DFT results

With PBE, we obtain for a (010) film of Ga2AlP3 (about 12 Å thick ({110} on the underlying cubic axes), with Sb for the outermost P) an electron affinity of 4.06 eV. With r2SCAN, we obtain for a gallium dopant on a silicon site in MoSiC2 (P63mc, no. 186) (on 1 of 8 sublattice sites) a substitution energy of 1.03 eV. Calculations on MnFe(1 0 1) (P4/mmm, no. 123) (t_film = 11.9 Å) with WC (remark: doubtful) yield a computed band gap of 0.00 eV. In the lab, RuGe (P213) shows a band gap of 0.15 eV (B20 cubic, ceramic, electrical resistivity). With LAK, we obtain for FeSi-type RuGe a computed smallest direct gap of 0.389 eV.